DFT results

Cd2STe (Pmn21), at 1.5 GPa
functional: DFT-PBEsol
remark: without LO-TO splitting
ω_max(Γ): 281 cm-1

scandium dioxide (Immm)
functional: WC
average volume per atom: 11 Å³/atom

Ba2GaNbO6 (Fm-3m), (111) biaxial strain, ε = -1.5%
functional: optB88-vdW
average volume per atom: 13 Å³/atom

PtSrZn (P63/mmc)
functional: hybrid DFT (HSE06)
calculated energy band gap: 0.0 eV

CSi7 (Amm2)
functional: DFT (r2SCAN)
calculated energy band gap: 0.0 eV

SrGa2O4 (P21)
functional: vdW-DF2
formation energy: -2.5 eV per atom

As2CaNiTi (I-4m2)
functional: PBEsol+DMFT
largest long-lived d-shell local moment in the paramagnetic state: 0.092 μB
maximum short-time (τ = 0) d-shell moment: 1.624 μB
quasiparticle mass renormalisation: 1.294

Hf3N2Zn2Zr (Cm)
functional: PET-OMat-S (machine-learned potential)
transverse wave speed cT in a polycrystalline solid: 2.756 km/s
Debye characteristic temperature from elastic data: 363.1 K

CuGa3As2Te2 (P-4m2)
functional: hybrid DFT (HSE06)
calculated minimum direct band gap: 0.843 eV

Bi2F2STe (P3m1)
functional: rVV10
CBM effective mass: 0.47 m₀

ordered Mg0.25Hg0.75S (I-42m)
functional: DFT (r2SCAN)
calculated minimum direct band gap: 0.775 eV

palladium diselenide (Pbca), -1% uniaxial deformation along [100]
functional: optB86b-vdW
average volume per atom: 20 Å³/atom
experimental value: unstrained PdSe2 (Pbca): volume = 21.20 Å³/atom (diffraction)